Computed values

ordered PbZr0.5Ti0.5O3 (P4mm, tetragonal), uniaxial ε_[110] = -3%, ε⊥ = 0 by DFT-LDA → computed direct band gap 1.984 eV
B2 TiZn by r2SCAN meta-GGA → incompressibility 126 GPa
rubidium aluminate (RbAlO2) (Fd-3m, cubic) by GGA-PBE → cell volume per atom 17 Å³ per atom [expt.: volume 15.47 Å³/atom (diffraction)]
ZnMn2S4 (Fd-3m, cubic) by GGA-PBE → net magnetization 0.6 Bohr magnetons per atom